Computed values

## SrAl2P2 in P63/mmc, No. 194
DFT (LDA) results
Hill shear modulus: 44.99 GPa
VRH Young's modulus: 110.8 GPa
elastic stiffness coefficient c11: 134.1 GPa
elastic stiffness coefficient c12: 39.67 GPa
elastic stiffness coefficient c13: 35.63 GPa
elastic stiffness coefficient c33: 129.3 GPa

## GeSi6C3 in R3m, at 4.5 GPa
vdW-DF results
mean density of states in a window of roughly ±0.2 eV centred on EF: 0.300 states/eV per atom

## TaCr2C in Cmmm, No. 65
DFT (LDA) results
remark: doubtful: it includes the strain energy of another functional's geometry
heat of formation: -0.16 eV per atom

## Zn3PbHg2S6 in P1
r²SCAN+SOC results
theoretical direct band gap: 1.548 eV

## SiGe in P63mc, No. 186
DFT-PBEsol results
theoretical direct band gap: 0.619 eV

## SrPd5Ge2 in Immm, No. 71
PET-OMat-S (machine-learned potential) results
Hill shear modulus: 39.90 GPa
VRH Young's modulus: 105.5 GPa
Hill-averaged Poisson ratio: 0.323
speed of sound (longitudinal, polycrystalline): 4.198 km/s
transverse sound velocity vt of the polycrystalline aggregate: 2.148 km/s
elastic-constant Debye temperature TD: 271.6 K

## CsPbCO3H in P-6m2, No. 187
DFT-PBEsol results
atomic volume: 17.5 A^3/atom

## Ti6Bi2P in P-62m, No. 189
revTPSS results
mean density of states in a window of roughly ±0.2 eV centred on EF: 0.891 states/eV per atom

## SrCuSeF in P4/nmm, +0.75% biaxial strain in the (001) plane
CHGNet 0.3.0 (machine-learned potential) results
atomic volume: 18.8 A^3/atom
measured: unstrained SrCuSeF (P4/nmm): volume = 18.25 Å³/atom (diffraction)

## Co4IrAl5 in P4/mmm
optB88-vdW results
remark: doubtful: it includes the strain energy of another functional's geometry
heat of formation: -0.66 eV per atom

## InSiTe3, sheet, -3% biaxial strain in its plane
DFT (LDA) results
IP: 5.01 eV

## Co5Ge in P-3m1, No. 164, at 5 GPa
DFT-r2SCAN results
mean density of states in a window of roughly ±0.2 eV centred on EF: 0.902 states/eV per atom
near-EF spin polarization: -66.85 %
maximum local spin moment: 2.056 Bohr magnetons

## HgTl2PbBr4 in C2/m, No. 12, ε_biax = -1% in the (100) plane
DFT-r2SCAN results
cell parameter a: 14.06 Å
b-axis lattice constant: 4.485 Å
cell parameter along the c axis: 9.363 Å
calculated density: 6.855 g/cc
average nearest-neighbor distance ⟨dNN⟩: 3.131 Å
shortest center-to-vertex distance in the Hg coordination polyhedron: 3.512 Å

## Al6NP4As in P3m1, No. 156
DFT (LDA) results
remark: doubtful: it includes the strain energy of another functional's geometry
heat of formation: -0.61 eV per atom

## BaMn2PBi in I4mm, No. 107
DFT-r2SCAN results
remark: not the ground state; doubtful: it includes the strain energy of another functional's geometry
heat of formation: -0.43 eV per atom

## MoWO6 in P4mm, No. 99, ε_biax = -2% in the (001) plane
AM05 results
remark: doubtful: the gap is so narrow that the bands may be crossed or inverted
theoretical bandgap: 0.13 eV

## Sn3Ge5Pb6 in Cm
PET-MAD-S 1.6 (machine-learned potential) results
remark: without LO-TO splitting
maximum zone-center phonon frequency (no LO-TO splitting): 239 cm^-1

## CoAu3C6N6 in P-31m, No. 162
DFT-PBEsol results
remark: doubtful: two programs disagree under PBEsol
atomic volume: 17.3 A^3/atom

## SnSi3O8 in C2, No. 5
MACE-MPA-0+D3(BJ) (machine-learned potential) results
incompressibility: 13 GPa

## Sc2CuGeO5 in P3m1
r²SCAN+rVV10 results
atomic volume: 11.9 A^3/atom

## Hf2WPt in P4/mmm, No. 123
PET-OMAD-S (machine-learned potential) results
remark: without LO-TO splitting
maximum zone-center phonon frequency (no LO-TO splitting): 171 cm^-1

## MnCr2SiSe6 in R3, No. 146, +2% (0001) biaxial strain, out-of-plane dimension fixed
MS-PBEl results
theoretical bandgap: 0.30 eV

## CsK2NiF6 in P-1, No. 2
PBE+U results
cell parameter a: 5.866 Å
b-axis lattice constant: 6.076 Å
cell parameter along the c axis: 7.408 Å

## MgHg2Te3 in Imm2, No. 44
LMBJ results
theoretical bandgap: 0.99 eV

## CsRb3Gd4S8 in R-3m
DFT-HSE06 results
minimum optical phonon frequency ω_min at the Γ point (imaginary modes negative): 56.33 cm^-1

## NiAu in R-3m, No. 166
TPSS results
heat of formation: 0.20 eV per atom

## Fe5Ga in Cmmm, No. 65
DFT-r2SCAN results
mean density of states in a window of roughly ±0.2 eV centred on EF: 0.541 states/eV per atom
near-EF spin polarization: -36.76 %
maximum local spin moment: 2.757 Bohr magnetons

## CuNi3Sn3 in Cm, No. 8
HISS results
theoretical bandgap: 0.00 eV

## VPtAl in P63/mmc, No. 194, without spin polarization
DFT (LDA) results
atomic volume: 13.8 A^3/atom

## IrCo2Ni2Si10 in R3m
DFT-r2SCAN results
calculated density: 5.952 g/cc
average nearest-neighbor distance ⟨dNN⟩: 2.303 Å
cell parameter a: 3.802 Å
cell parameter along the c axis: 47.36 Å
average of the 8 shortest interatomic distances from the Ir site: 2.438 Å

## GaAl3BAs5 in R3m, No. 160, R3m atomic arrangement with 21% mixed pairs
DFT-PBEsol results
configurational energy relative to the ordered R3m structure containing 14% unlike pairs: 5.402 meV per atom

## Al4NP2As in Pmm2
mBEEF results
theoretical direct band gap: 1.296 eV